crystal  symmetry  case  method  result  observed
Cr5Ga2B3  R-3m, No. 166  -  GGA-PBE  lattice constant a 2.908 Å; lattice constant c 45.05 Å  -
MgZnO2  P-6m2, No. 187  under uniaxial strain of -0.8% in the [0001] direction  GGA-PBEsol  lattice constant a 3.484 Å; lattice constant c 4.247 Å; density 4.527 g/cm³; mean distance to the nearest neighbour 2.011 Å; shortest distance from O to its first shell of neighbours 2.011 Å; longest distance from O to its first shell of neighbours 2.123 Å  -
Ba2PtAuAs2  P-6m2  +0.75% biaxial strain in the (11-20) plane  GGA-PBE  lattice constant a 4.478 Å; lattice constant c 9.587 Å; density 8.198 g/cm³; mean distance to the nearest neighbour 2.863 Å; shortest distance from Pt to its first shell of neighbours 2.572 Å; longest distance from Pt to its first shell of neighbours 2.587 Å  -
Ga3AlSb4  Pmm2, No. 25  under uniaxial strain of -0.75% in the [010] direction  GGA-PBEsol  lattice constant a 4.341 Å; lattice constant b 8.613 Å; lattice constant c 6.128 Å; density 5.242 g/cm³; mean distance to the nearest neighbour 2.644 Å; shortest distance from Sb to its first shell of neighbours 2.639 Å  -
Pb2MnMoO6  C2/m, No. 12  -  PBE+U  lattice constant a 9.886 Å; lattice constant b 5.752 Å; lattice constant c 5.848 Å; β of the conventional cell 125.3 °  -
demicheleite-(I) (BiSI)  -  under uniaxial strain of +1.5% in the [010] direction  PBE+D3(BJ)  lattice constant a 8.437 Å; lattice constant b 4.220 Å; lattice constant c 10.08 Å; density 6.807 g/cm³; mean distance to the nearest neighbour 2.819 Å; shortest distance from I to its first shell of neighbours 3.221 Å  BiSI (Pnma): a = 8.516, b = 4.176, c = 10.264 Å (powder, 300 K, synchrotron XRD, on the paper's own axes); unstrained BiSI (paraelectric phase I, Pnma): density 6.6 g/cm³
BeFe5O8  F-43m, No. 216  -  PBE+U  lattice constant a 8.299 Å  -
MnFe2Pt3Ni6  Pmm2, No. 25  biaxially strained by +1.2% in the (100) plane  GGA-PBEsol  lattice constant a 3.577 Å; lattice constant b 3.697 Å; lattice constant c 10.99 Å; density 12.62 g/cm³; mean distance to the nearest neighbour 2.513 Å; shortest distance from Fe to its first shell of neighbours 2.434 Å  -
CaNiIn4  Cmcm  -  GGA-PBE  lattice constant a 4.463 Å; lattice constant b 16.80 Å; lattice constant c 7.390 Å  a = 4.401, b = 16.549, c = 7.294 Å (diffraction, on the paper's own axes)
TiZr2NbSi4  Pmmm, No. 47  biaxially strained by -1.2% in the (001) plane  GGA-PBEsol  lattice constant a 3.674 Å; lattice constant b 4.515 Å; lattice constant c 7.682 Å; density 5.676 g/cm³; mean distance to the nearest neighbour 2.624 Å; shortest distance from Si to its first shell of neighbours 2.575 Å  -
Ni5AuZn6  Pmmm, No. 47  under uniaxial strain of +1% in the [100] direction  GGA-PBEsol  lattice constant a 3.417 Å; lattice constant b 5.331 Å; lattice constant c 8.001 Å; density 10.06 g/cm³; mean distance to the nearest neighbour 2.515 Å; shortest distance from Zn to its first shell of neighbours 2.485 Å  -
TmMnGe  Pnma, No. 62  -  GGA-PBE  lattice constant a 6.936 Å; lattice constant b 4.089 Å; lattice constant c 7.904 Å  a = 6.949, b = 4.056, c = 8.066 Å (diffraction, on the paper's own axes)